{"compound": "orthorhombic Na2Bi2Te3Se", "space_group": "#44", "method": "LDA", "formation energy from the elements [eV/atom]": -0.54}
{"compound": "rhombohedral AgCu2Sn", "space_group": "#166", "method": "LAK", "remark": "doubtful: it includes the strain energy of another functional's geometry", "formation energy from the elements [eV/atom]": 0.22}
{"compound": "monoclinic In2GaSb2Bi", "space_group": "#8", "method": "revPBE+D3(BJ)", "formation energy from the elements [eV/atom]": 0.01}
{"compound": "LaRu2Cd2B", "space_group": "P4/mmm", "method": "optB88-vdW", "formation energy from the elements [eV/atom]": -0.13}
{"compound": "Pt4ZrSe10", "space_group": "P-3m1", "method": "LAK", "remark": "doubtful: it includes the strain energy of another functional's geometry", "formation energy from the elements [eV/atom]": -0.58}
{"compound": "Sn2ScTaO6", "space_group": "P4/mmm", "method": "SevenNet-l3i5 (machine-learned potential)", "formation energy from the elements [eV/atom]": -2.24}
{"compound": "orthorhombic MoPtNi", "space_group": "#44", "method": "r2SCAN", "remark": "doubtful: it includes the strain energy of another functional's geometry", "formation energy from the elements [eV/atom]": -0.24}
{"compound": "3R-tungsten diselenide", "method": "rVV10", "formation energy from the elements [eV/atom]": -0.46, "measured": "WSe2 (P63/mmc): formation enthalpy -185.3 kJ/mol (298 K)"}
{"compound": "orthorhombic ordered Sn0.25Si0.75C", "space_group": "#38", "method": "SevenNet-l3i5 (machine-learned potential)", "formation energy from the elements [eV/atom]": 0.09}
{"compound": "hexagonal molybdenum phosphide", "space_group": "#194", "system": "wurtzite starting geometry", "method": "PBE", "formation energy from the elements [eV/atom]": -0.08}
{"compound": "orthorhombic InGaSbAs", "space_group": "#25", "method": "PBE", "formation energy from the elements [eV/atom]": -0.18}
{"compound": "GeSb2S2Te2", "space_group": "R3m", "method": "rVV10", "formation energy from the elements [eV/atom]": -0.20}